{"compound": "BaNb2O6", "space_group": "P4", "method": "hybrid DFT (HSE06)", "computed electronic band gap [eV]": 3.94, "lab value": "BaNb2O6 (C2221): band gap = 3.77 eV (powder, diffuse reflectance)"}
{"compound": "BaF4O2U", "space_group": "I-4", "method": "hybrid DFT (HSE06)", "computed electronic band gap [eV]": 4.97}
{"compound": "BeF3K", "space_group": "Cmc2_1", "method": "hybrid DFT (HSE06)", "computed electronic band gap [eV]": 9.30}
{"compound": "AgBiS2", "space_group": "R-3m", "method": "hybrid DFT (HSE06)", "computed electronic band gap [eV]": 1.10, "lab value": "AgBiS2 (alloy, Fm-3m): band gap = 0.79 eV (photothermal deflection spectroscopy)"}